[r2SCAN+rVV10] SnPb5S2Te4 (Pm): cell volume per atom = 31.1 Å3/atom
[GFN1-xTB (tight binding)] Si (elemental silicon) (C2/m): cell volume per atom = 22.9 Å3/atom; vs experimental value: Si (Fd-3m): volume 20.02 Å³/atom (298 K, diffraction)
[HSE06 hybrid DFT] aluminum indium phosphide (Al2InP3) (P6322), -1.2% isotropic strain within the (10-10) plane: cell volume per atom = 17.4 Å3/atom
[r2SCAN meta-GGA] InCdTlI3Br3 (P1): cell volume per atom = 38.4 Å3/atom
[GGA-PBEsol] hafnium titanium nitride (Hf2TiN3) (Immm): cell volume per atom = 10.8 Å3/atom
[GGA-PBEsol] Ti-W-Pd compound Ti4WPd3 (P4/mmm): cell volume per atom = 15.3 Å3/atom
[GGA-PBEsol] Hf4N4SO (Cmmm): cell volume per atom = 18.4 Å3/atom
[HSE06 hybrid DFT] Sb4AlNAs4 (I-4), under uniaxial strain of +1% in the [110] direction: cell volume per atom = 24.6 Å3/atom
[GGA-PBEsol] Ti6IrBi (Pm-3), +1% biaxial strain in the (001) plane: cell volume per atom = 16.7 Å3/atom
[HSE06 hybrid DFT] scandium silicide (Sc3Si) (Pm-3m): cell volume per atom = 20.3 Å3/atom
[r2SCAN meta-GGA] Ba2GaTaO6 (P4/mmm): cell volume per atom = 13.3 Å3/atom
[GGA-PBEsol] tin zinc oxide (Sn2ZnO3) (P21/m): cell volume per atom = 16.9 Å3/atom
[MACE-MPA-0 (machine-learned potential)] scandium ruthenium phosphide (ScRu2P2) (I4/mmm): cell volume per atom = 14.9 Å3/atom
[LAK] lutetium indium gallium nitride (LuIn2GaN4) (P3m1): cell volume per atom = 15.4 Å3/atom
[r2SCAN+rVV10] magnesium iron oxide (MgFe2O3) (C2/m), at 4.5 GPa (remark: not the ground state): cell volume per atom = 9.4 Å3/atom
[r2SCAN meta-GGA] lithium bismuth hydride (LiBiH6) (P312): cell volume per atom = 10.8 Å3/atom
[HSE06 hybrid DFT] barium zinc germanide (Ba2ZnGe) (R3m): cell volume per atom = 38.7 Å3/atom
[GGA-PBEsol] AlGa3N3Sb (Cm), +2.4% isotropic strain within the (001) plane: cell volume per atom = 14.6 Å3/atom
[r2SCAN+D3(BJ)] Bi3AsTe6 (R3m): cell volume per atom = 33.1 Å3/atom
[HSE06 hybrid DFT] beryllium lithium chloride (BeLi2Cl4) (I-42m): cell volume per atom = 22.0 Å3/atom
[PET-OMAD-S (machine-learned potential)] GaVO4 (Cmcm): cell volume per atom = 11.5 Å3/atom
[PET-OMat-S (machine-learned potential)] V-Fe-Ni compound V4FeNi (P4/mmm): cell volume per atom = 12.5 Å3/atom
[r2SCAN meta-GGA] Si5C (P3m1), -0.8% biaxial strain in the (0001) plane: cell volume per atom = 16.6 Å3/atom
[DFT-LDA] Te2Se (R3m), -1% isotropic strain within the (0001) plane: cell volume per atom = 29.0 Å3/atom